First-principles data

We ran PET-OMat-S (machine-learned potential) on the tantalum molybdenum nitride TaMoN2 (space group No. 187) and found that its volume is 11 Å³ per atom.
When the tungsten molybdenum nitride WMoN2 (space group No. 25) (+2% uniaxial strain along [100], other dimensions held) is calculated with LDA (remark: doubtful: the average over energy may be far from the value at the Fermi level itself, and can even change the other way), the density of states within about 0.2 eV of the Fermi level is 0.535 states/eV per atom.
In experiments on LaScO3 (Pnma), the band gap is 6.0 eV (onset of optical conductivity). We ran HSE06 on lanthanum scandate (space group No. 167) and found that its computed band gap is 5.8 eV.
When Sn6Ge3Si (space group No. 160) (+1.6% biaxial strain in the (0001) plane) is calculated with PBE+SOC, the density of states within about 0.2 eV of the Fermi level is 0.120 states/eV per atom.
When GeTiCSn (space group Pmm2) is calculated with PBE, the lattice constant a is 3.458 Å, the lattice constant b is 3.488 Å, the lattice constant c is 6.530 Å, the density is 5.296 g/cm³, the mean distance to the nearest neighbour is 2.224 Å and the shortest distance from C to its first shell of neighbours is 2.023 Å.
We ran PBEsol on InAl2Sb3 (space group P3m1) (+1% uniaxial strain along [0001]) and found that its lowest optical phonon at the zone centre (negative if imaginary) is 36.13 cm⁻¹.
When SnSiO4 (space group P21/c) (-2.4% biaxial strain in the (001) plane) is calculated with rigid-ion Morse (force field), the energy relative to the unstrained cell is 18.55 meV/atom and the mean in-plane stress, positive in tension is -12.83 GPa.
We ran PBE on Li2MgSn intermetallic (space group No. 225) (on the lattice of Li2MgPb) and found that its density of states within about 0.2 eV of the Fermi level is 0.261 states/eV per atom and its mean Fermi velocity is 7.826 10⁵ m/s.
We ran HSE06 on CuAgCr2Ti2S8 (space group No. 44) (+2% uniaxial strain along [100]) and found that its net moment is 0.4 μB per atom.
We ran EAM (force field) on L12 TaCo3 (space group Pm-3m) (remark: without LO-TO splitting) and found that its top optical phonon is 285 cm⁻¹.
We ran SevenNet-0 (machine-learned potential) on CdHgSeTe (space group No. 25) (+5.4% shear strain between [001] and [010]) and found that its energy relative to the unstrained cell is 4.155 meV/atom and its shear stress is 0.749 GPa.
When the titanium tantalum aluminum carbide TiTaAlC (space group No. 186) is calculated with r²SCAN, the volume is 14 Å³ per atom.